{"compound": "Zr3Ti2C5", "space_group": "C2/m", "method": "PBE", "lattice parameter a [angstrom]": 10.21, "b-axis lattice constant [angstrom]": 4.586, "unit cell dimension c [angstrom]": 7.213, "crystal density [g cm⁻³]": 5.962, "average nearest-neighbour interatomic distance [angstrom]": 2.243, "β angle of the conventional unit cell [°]": 134.9}
{"compound": "BaMgF2Cl2", "space_group": "Cm, no. 8", "system": "substitutional selenium on the chlorine site (SeCl) (site 2 of 4), 1 in every 8 substituted", "method": "PBE", "lattice parameter a [angstrom]": 18.70, "b-axis lattice constant [angstrom]": 4.138, "unit cell dimension c [angstrom]": 6.995, "mean nearest-neighbor distance dNN of the dopant site [angstrom]": 2.630, "ΔV_atom/V_atom [%]": 0.787}
{"compound": "ordered Mg0.4Zn0.6O", "space_group": "Cm, no. 8", "system": "substitutional aluminum on the zinc site (AlZn) (site 3 of 3), 1 in every 9 substituted", "method": "r²SCAN", "lattice parameter a [angstrom]": 5.592, "b-axis lattice constant [angstrom]": 3.228, "unit cell dimension c [angstrom]": 13.24, "average nearest-neighbor distance at the 4-coordinate dopant site [angstrom]": 1.794, "ΔV_atom/V_atom [%]": -0.020}
{"compound": "HfZr4C2N3", "space_group": "Cm", "system": "Cl substituting for C (next to 3 Hf and 3 Zr), 1 in 6", "method": "PBE", "lattice parameter a [angstrom]": 5.746, "b-axis lattice constant [angstrom]": 3.320, "unit cell dimension c [angstrom]": 13.57, "average nearest-neighbor distance at the 6-coordinate dopant site [angstrom]": 2.601, "ΔV_atom/V_atom [%]": 3.057}
{"compound": "intermetallic YNiAl", "space_group": "P-62m, no. 189", "method": "PBE", "lattice parameter a [angstrom]": 6.961, "unit cell dimension c [angstrom]": 3.918, "crystal density [g cm⁻³]": 5.289, "average nearest-neighbour interatomic distance [angstrom]": 2.696, "shortest nearest-neighbor distance [angstrom]": 2.551, "experiment": "a = 7.036, c = 3.839 Å (polycrystal, powder X-ray diffraction)"}
{"compound": "Co2PtNi", "space_group": "Pmmm", "system": "Zn substituting for Pt, 12.5% Zn", "method": "PBEsol", "lattice parameter a [angstrom]": 2.560, "b-axis lattice constant [angstrom]": 3.592, "unit cell dimension c [angstrom]": 5.079, "average nearest-neighbor distance at the 12-coordinate dopant site [angstrom]": 2.574, "ΔV_atom/V_atom [%]": -0.626}
{"compound": "AlBNAs", "space_group": "P-6m2", "method": "PBE+D3(BJ)", "lattice parameter a [angstrom]": 3.253, "unit cell dimension c [angstrom]": 6.517, "crystal density [g cm⁻³]": 3.523, "average nearest-neighbour interatomic distance [angstrom]": 1.878, "average distance between Al and its 3 nearest neighbours [angstrom]": 1.878}
{"compound": "Ba2SrZr2SnO9", "space_group": "Cmmm", "system": "Cl substituting for O (site 2 of 4), 1 in 18", "method": "PBE", "lattice parameter a [angstrom]": 6.188, "b-axis lattice constant [angstrom]": 18.49, "unit cell dimension c [angstrom]": 4.182, "average nearest-neighbor distance at the 2-coordinate dopant site [angstrom]": 2.638, "ΔV_atom/V_atom [%]": 8.168}
{"compound": "intermetallic Au5CuSn6", "space_group": "C2/m, no. 12", "system": "substitutional silver on the gold site (AgAu) (site 1 of 3), 1 in every 15 substituted", "method": "PBEsol", "lattice parameter a [angstrom]": 13.15, "b-axis lattice constant [angstrom]": 4.315, "unit cell dimension c [angstrom]": 9.201, "average nearest-neighbor distance at the 8-coordinate dopant site [angstrom]": 2.820, "ΔV_atom/V_atom [%]": 0.008}
{"compound": "magnesium manganite", "space_group": "Fddd, no. 70", "method": "PBEsol", "lattice parameter a [angstrom]": 7.964, "b-axis lattice constant [angstrom]": 8.096, "unit cell dimension c [angstrom]": 9.314}
{"compound": "Ge3C", "space_group": "P3m1, no. 156", "method": "PBE", "lattice parameter a [angstrom]": 3.661, "unit cell dimension c [angstrom]": 12.23}
{"compound": "strontium tin oxide (SrSnO2)", "system": "two-dimensional (2D) nanosheet", "method": "PBE", "lattice parameter a [angstrom]": 4.305, "average nearest-neighbour interatomic distance [angstrom]": 2.347, "distance between the outermost atomic planes [angstrom]": 1.891, "average distance between Sr and its 4 nearest neighbours [angstrom]": 2.343}